{"formula": "LiZrPt2", "sg": "Fm-3m", "xc": "SCAN", "average DOS within approximately ±0.2 eV of the Fermi level [states/eV per atom]": 0.412, "Fermi-surface average of vF [10⁵ m/s]": 8.668}
{"formula": "Ir2CoNi5Si8", "sg": "Pm", "case": "at 6 GPa", "xc": "DFT-PBE", "maximum first-shell Co–neighbour separation r_max [Å]": 2.815, "volume change [%]": -3.061}
{"formula": "Al3GaO6", "sg": "R32", "xc": "PBE0@PBE", "theoretical band gap [eV]": 7.39, "measured": "Al3GaO6 (alloy, R-3c): band gap 7.88 eV (film, XPS energy-loss onset)"}
{"formula": "SiGe5N8", "sg": "I-4", "case": "ε_biax = +1.5% in the (001) plane", "xc": "DFT-PBEsol", "avg. in-plane stress (+ = tension) [GPa]": 3.872}
{"formula": "CoPdNi2Ge4", "sg": "Pm", "case": "-1.5% uniaxial strain along [100]", "xc": "PET-OMat-S (machine-learned potential)", "mean atomic volume [A^3/atom]": 14.2}
{"formula": "NbMoN2", "sg": "P-6m2", "xc": "DFT-r2SCAN", "mean atomic volume [A^3/atom]": 10.4}
{"formula": "CuInBr4", "sg": "C2/m", "case": "at 0.5 GPa", "xc": "PBE+D3", "theoretical direct band gap [eV]": 0.244}
{"formula": "LaYAlGaO6", "sg": "R3", "xc": "GW (G0W0@PBE)", "theoretical direct band gap [eV]": 6.402}
{"formula": "TiMo2S6", "case": "sheet, on the lattice of TiSn2S6", "xc": "RPBE", "workfunction [eV]": 5.88}
{"formula": "CdCu3Sn2O8", "sg": "Imm2", "xc": "MACE-MPA-0 (machine-learned potential)", "remark": "without LO-TO splitting", "highest Γ-point phonon frequency [cm⁻¹]": 623}
{"formula": "Tl2As2HfS6", "sg": "P-3", "xc": "GW (G0W0@PBE)", "theoretical band gap [eV]": 2.53}
{"formula": "In2Al2N3Sb", "sg": "P3m1", "case": "ε_biax = -2% in the (0001) plane", "xc": "optB88-vdW", "average DOS within approximately ±0.2 eV of the Fermi level [states/eV per atom]": 0.129}
{"formula": "Co2ZrSi6", "sg": "P-3m1", "case": "ε_biax = +2% in the (11-20) plane", "xc": "TPSS", "average DOS within approximately ±0.2 eV of the Fermi level [states/eV per atom]": 0.298}
{"formula": "LiAlO2", "sg": "P41212", "xc": "DFT-PBEsol", "a-axis length [Å]": 5.173, "c lattice constant [Å]": 6.265, "crystal density [g/cm³]": 2.611, "mean distance to the closest neighbouring atom [Å]": 1.807, "measured": "a = 5.169, c = 6.268 Å (γ), density 2.55 g/cm³ (γ)"}
{"formula": "InB3N2As2", "sg": "R3m", "case": "external pressure of 8 GPa", "xc": "GFN1-xTB (tight binding)", "mean atomic volume [A^3/atom]": 11.5}
{"formula": "TaNbP2", "sg": "P-6m2", "xc": "PET-OMat-S (machine-learned potential)", "shear modulus (VRH average) [GPa]": 120.4, "E_VRH [GPa]": 299.1, "elastic stiffness constant C11 [GPa]": 278.4, "elastic stiffness constant C12 [GPa]": 124.9, "elastic stiffness constant C13 [GPa]": 131.1, "elastic stiffness constant C33 [GPa]": 444.4}
{"formula": "VMo7N8", "sg": "P3m1", "xc": "WC", "theoretical band gap [eV]": 0.00}
{"formula": "cubic perovskite lead zirconate", "xc": "DFT-r2SCAN", "theoretical direct band gap [eV]": 2.893}
{"formula": "TaSiC2", "sg": "P3m1", "case": "P3m1 order with 25% unlike pairs", "xc": "PET-OMat-S (machine-learned potential)", "mean atomic volume [A^3/atom]": 12.4}
{"formula": "In3GaSe2S2", "sg": "R3m", "case": "+1.6% biaxial strain in the (0001) plane", "xc": "MACE-MPA-0+D3(BJ) (machine-learned potential)", "mean atomic volume [A^3/atom]": 27.9}
{"formula": "InAgCu2", "sg": "P-3m1", "xc": "DFT-PBEsol", "bulk resistivity × MFP, basal plane [10⁻¹⁶ Ω m²]": 7.904, "ρ0λ along c [10⁻¹⁶ Ω m²]": 9.686, "VRH Poisson's ratio": 0.385, "polycrystalline longitudinal sound velocity [km/s]": 3.903, "vt (polycrystal) [km/s]": 1.686, "Debye temperature ΘD from the average sound velocity [K]": 226.7}
{"formula": "ScInN2", "sg": "C2/m", "case": "uniaxial [001] strain of +1.2%", "xc": "DFT-PBE", "a-axis length [Å]": 10.79, "lattice constant b [Å]": 3.259, "c lattice constant [Å]": 5.707, "crystal density [g/cm³]": 6.293, "mean distance to the closest neighbouring atom [Å]": 2.280, "shortest bond length from Sc to its first coordination sphere [Å]": 2.249}
{"formula": "Ca4Sc2Mn2O11", "sg": "P4/mmm", "xc": "PET-OMat-S (machine-learned potential)", "remark": "not the ground state", "elastic stiffness constant C44 [GPa]": 41.21}
{"formula": "Ge3SiO8", "sg": "P2", "case": "ε_biax = -1% in the (001) plane", "xc": "PET-OMat-S (machine-learned potential)", "strain energy per atom [meV per atom]": 2.555, "avg. in-plane stress (+ = tension) [GPa]": -4.589}